MACE-MPA-0 (machine-learned potential) run on Co4SiGe (space group Imma), on the lattice of Pd4SiGe (remark: without LO-TO splitting) finished: highest Γ-point phonon frequency = 292 cm^-1
GGA-PBEsol run on cubic BaFeO3 (space group Pm-3m, cubic), (111)-plane biaxial strain: +1.2% (remark: without LO-TO splitting) finished: highest Γ-point phonon frequency = 441 cm^-1
SevenNet-l3i5 (machine-learned potential) run on Be2PdO4 (space group Cmmm, orthorhombic) (remark: without LO-TO splitting) finished: highest Γ-point phonon frequency = 667 cm^-1
HSE run on Gd3ScO (space group Pm-3m, cubic), under 1.5 GPa pressure (remark: not the ground state; without LO-TO splitting) finished: highest Γ-point phonon frequency = 269 cm^-1
GGA-PBEsol run on TaMoPd2 (space group Cmmm, orthorhombic) (remark: without LO-TO splitting) finished: highest Γ-point phonon frequency = 228 cm^-1
r²SCAN run on GaAl3BAs5 (space group R3m, rhombohedral), (0001)-plane biaxial strain: -0.75% (remark: without LO-TO splitting) finished: highest Γ-point phonon frequency = 632 cm^-1
SevenNet-l3i5 (machine-learned potential) run on LaAuO3 (space group R-3c) (remark: without LO-TO splitting) finished: highest Γ-point phonon frequency = 449 cm^-1
GGA-PBEsol run on CLYC (Cs2LiYCl6) (remark: without LO-TO splitting) finished: highest Γ-point phonon frequency = 281 cm^-1
HSE run on Mg2Hg2ZnS5 (space group R3m, rhombohedral), (11-20)-plane biaxial strain: -2.25% (remark: without LO-TO splitting) finished: highest Γ-point phonon frequency = 404 cm^-1
vdW-DF-C09 run on BiF3 (space group Cmcm, orthorhombic) (remark: without LO-TO splitting) finished: highest Γ-point phonon frequency = 432 cm^-1
r²SCAN run on Cs2TeO3 (space group P321, trigonal) (remark: without LO-TO splitting) finished: highest Γ-point phonon frequency = 764 cm^-1
LDA run on CaLi (space group Pm-3m, cubic) (remark: without LO-TO splitting) finished: highest Γ-point phonon frequency = 270 cm^-1
SevenNet-l3i5 (machine-learned potential) run on MgScCu2 (space group Fm-3m, cubic), (111)-plane biaxial strain: -1% (remark: without LO-TO splitting) finished: highest Γ-point phonon frequency = 258 cm^-1
HSE run on BeHg4S5 (space group I-4) (remark: without LO-TO splitting) finished: highest Γ-point phonon frequency = 485 cm^-1
GGA-PBEsol run on MgLi2SnSe3Te (space group Cm, monoclinic) (remark: without LO-TO splitting) finished: highest Γ-point phonon frequency = 354 cm^-1
PET-MAD-S 1.6 (machine-learned potential) run on WRu2Cu (space group Pmmm, orthorhombic) (remark: without LO-TO splitting) finished: highest Γ-point phonon frequency = 231 cm^-1
MACE-MPA-0 (machine-learned potential) run on Mg2NbAg3 (space group P4/mmm) (remark: without LO-TO splitting) finished: highest Γ-point phonon frequency = 208 cm^-1
GGA-PBEsol run on VMnGa (space group I4mm, tetragonal) (remark: without LO-TO splitting) finished: highest Γ-point phonon frequency = 348 cm^-1
HSE run on Ta2Si (space group I4/mcm, tetragonal) (remark: without LO-TO splitting) finished: highest Γ-point phonon frequency = 440 cm^-1
PET-MAD-S 1.6 (machine-learned potential) run on TaNbC2 (space group P-6, hexagonal) (remark: without LO-TO splitting) finished: highest Γ-point phonon frequency = 757 cm^-1
PET-OMat-S (machine-learned potential) run on Ca3Cd2As4 (space group C2/m, monoclinic), fixed Ca3Cd2P4 cell (remark: without LO-TO splitting) finished: highest Γ-point phonon frequency = 229 cm^-1
GGA-PBEsol run on Ga2GeSe (space group I-42d) (remark: without LO-TO splitting) finished: highest Γ-point phonon frequency = 289 cm^-1
r2SCAN+D3(BJ) run on ZrHf2S2Se4 (space group P3m1, trigonal) (remark: without LO-TO splitting) finished: highest Γ-point phonon frequency = 325 cm^-1
MACE-MPA-0 (machine-learned potential) run on InBY4Sb6 (space group Cm, monoclinic) (remark: without LO-TO splitting) finished: highest Γ-point phonon frequency = 413 cm^-1
r²SCAN run on Ti2SiGeO8 (space group I-4m2, tetragonal), fixed Hf2SiGeO8 cell (remark: without LO-TO splitting) finished: highest Γ-point phonon frequency = 890 cm^-1
r²SCAN run on Pt2NiAl3 (space group R3m) (remark: without LO-TO splitting) finished: highest Γ-point phonon frequency = 323 cm^-1
HSE12s run on MgZnRh2N2 (space group P4/mmm, tetragonal) (remark: without LO-TO splitting) finished: highest Γ-point phonon frequency = 735 cm^-1
HSE run on BaCu4As2 (space group Cmmm, orthorhombic) (remark: without LO-TO splitting) finished: highest Γ-point phonon frequency = 246 cm^-1
PET-OMAD-S (machine-learned potential) run on GaAlIn2PAs3 (space group Pmm2, orthorhombic) (remark: without LO-TO splitting) finished: highest Γ-point phonon frequency = 338 cm^-1
GGA-PBEsol run on lithium niobate-type MgTiO3, [11-20] axis strained uniaxially by +1% (remark: without LO-TO splitting) finished: highest Γ-point phonon frequency = 779 cm^-1 [observed: unstrained MgTiO3 (R-3): highest zone-centre phonon 714 cm⁻¹ (powder, 293 K, Raman spectroscopy)]
rVV10 run on alpha-MoTe2, shear strain of +2.4% between the [11-20] and [0001] directions (remark: without LO-TO splitting) finished: highest Γ-point phonon frequency = 273 cm^-1 [observed: unstrained MoTe2 (P63/mmc): highest zone-centre phonon 290 cm⁻¹ (micro-Raman)]
PET-OMat-S (machine-learned potential) run on In2Ga3P4As (space group R3m, rhombohedral) (remark: without LO-TO splitting) finished: highest Γ-point phonon frequency = 351 cm^-1